Within PBEsol, BaH2 (space group Pnma) is found to have a lattice constant a of 6.632 Å, a lattice constant b of 4.110 Å, a lattice constant c of 7.702 Å, a density of 4.408 g/cm³, a mean distance to the nearest neighbour of 2.625 Å and a shortest distance from Ba to its first shell of neighbours of 2.550 Å. As measured, it has a = 6.782, b = 4.16, c = 7.843 Å (orthorhombic cotunnite-type, 298 K, Pnma setting, neutron powder diffraction, on the paper's own axes) and a density of 4.21 g/cm³ (273 K, printed as specific gravity).
Ga2 Li2 Sr1 (space group No. 139) (+1% biaxial strain in the (001) plane) was studied in PBEsol, where its lattice constant a equals 4.843 Å, its lattice constant c equals 9.232 Å, its density equals 3.696 g/cm³, its mean distance to the nearest neighbour equals 2.697 Å, its longest distance from Ga to its first shell of neighbours equals 2.661 Å and its strain normal to the (001) plane equals -0.590 %.
O6 Ru1 Sr2 Ta1 (space group No. 123) was studied in PBEsol, where its lattice constant a equals 3.986 Å, its lattice constant c equals 7.916 Å, its density equals 7.306 g/cm³ and its mean distance to the nearest neighbour equals 2.113 Å.
Within PBE+U, Mn1 O6 Rb2 Sn2 (space group No. 20) is found to have a lattice constant a of 7.010 Å, a lattice constant b of 10.85 Å and a lattice constant c of 11.85 Å.
Within PBEsol, PbSbAsO6 (space group P-31c) (-1.2% biaxial strain in the (0001) plane) is found to have a lattice constant a of 5.077 Å, a lattice constant c of 10.95 Å, a density of 6.793 g/cm³, a mean distance to the nearest neighbour of 1.948 Å, a shortest distance from Sb to its first shell of neighbours of 1.993 Å and a longest distance from Sb to its first shell of neighbours of 1.993 Å.
Within PBE+D3(BJ), Re1 S2 Te2 V1 (space group No. 187) (+1.5% biaxial strain in the (0001) plane) is found to have a lattice constant a of 3.306 Å, a lattice constant c of 12.14 Å, a density of 8.043 g/cm³, a mean distance to the nearest neighbour of 2.542 Å, a shortest distance from Te to its first shell of neighbours of 2.705 Å and a longest distance from Te to its first shell of neighbours of 2.705 Å.
Al1 B5 N6 (space group No. 156) (+1% uniaxial strain along [1-100]) was studied in PBE, where its lattice constant a equals 2.672 Å, its lattice constant c equals 13.20 Å, its density equals 3.377 g/cm³, its mean distance to the nearest neighbour equals 1.582 Å, its shortest distance from Al to its first shell of neighbours equals 1.744 Å and its longest distance from Al to its first shell of neighbours equals 1.909 Å.
Within PBEsol, Mo2 Se8 Sn1 Ti1 (space group No. 12) (-3% uniaxial strain along [001]) is found to have a lattice constant a of 11.88 Å, a lattice constant b of 6.752 Å, a lattice constant c of 7.524 Å, a density of 6.258 g/cm³, a mean distance to the nearest neighbour of 2.542 Å and a shortest distance from Sn to its first shell of neighbours of 2.726 Å.
Bi3 Ge1 Sb1 Se7 (space group No. 156) was studied in rVV10, where its lattice constant a equals 4.182 Å, its lattice constant c equals 22.59 Å, its density equals 6.669 g/cm³ and its mean distance to the nearest neighbour equals 2.907 Å.
α-Ga2O3 (space group R-3c) (at 15 GPa) was studied in PBEsol, where its lattice constant a equals 4.920 Å, its lattice constant c equals 13.12 Å, its density equals 6.793 g/cm³, its mean distance to the nearest neighbour equals 1.894 Å and its mean distance from the Ga site to its 6 nearest neighbours equals 1.967 Å. Experiment gives Ga2O3 (corundum, R-3c) at ambient pressure a = 4.982, c = 13.439 Å and a density of 6.44 g/cm³ (calculated from unit cell).
Within PBEsol, Cd1 Mg1 O4 Zn2 (space group No. 156) (+1.5% uniaxial strain along [11-20]) is found to have a lattice constant a of 3.312 Å, a lattice constant c of 10.77 Å, a density of 5.322 g/cm³, a mean distance to the nearest neighbour of 1.992 Å, a shortest distance from O to its first shell of neighbours of 1.953 Å and a longest distance from O to its first shell of neighbours of 2.219 Å.
Within PBEsol, ordered Sn0.25Ge0.75 (space group No. 115) (+1% biaxial strain in the (110) plane) is found to have a lattice constant a of 4.173 Å, a lattice constant c of 5.972 Å, a density of 5.377 g/cm³, a mean distance to the nearest neighbour of 2.537 Å, a shortest distance from Sn to its first shell of neighbours of 2.626 Å and a longest distance from Sn to its first shell of neighbours of 2.626 Å.
Within PBEsol, ordered Zr0.5Hf0.5O2 (space group No. 14) (-0.75% uniaxial strain along [001]) is found to have a lattice constant a of 5.805 Å, a lattice constant b of 4.865 Å, a lattice constant c of 5.772 Å, a density of 7.347 g/cm³, a mean distance to the nearest neighbour of 2.085 Å and a shortest distance from Hf to its first shell of neighbours of 2.082 Å.
Within r2SCAN, Al1 In5 N6 (space group No. 157) is found to have a lattice constant a of 6.013 Å, a lattice constant c of 5.601 Å, a density of 6.488 g/cm³ and a mean distance to the nearest neighbour of 2.044 Å.
ordered In0.5Al0.5N (space group No. 156) (+0.5% biaxial strain in the (0001) plane) was studied in PBE, where its lattice constant a equals 3.353 Å, its lattice constant c equals 5.484 Å, its density equals 5.281 g/cm³, its mean distance to the nearest neighbour equals 1.971 Å, its shortest distance from N to its first shell of neighbours equals 1.877 Å and its longest distance from N to its first shell of neighbours equals 2.204 Å.
ordered Ge0.25Si0.75 (space group No. 156) (at 8 GPa) was studied in PBEsol, where its lattice constant a equals 3.771 Å, its lattice constant c equals 18.72 Å, its density equals 3.389 g/cm³, its mean distance to the nearest neighbour equals 2.310 Å, its shortest distance from Si to its first shell of neighbours equals 2.301 Å and its longest distance from Si to its first shell of neighbours equals 2.355 Å.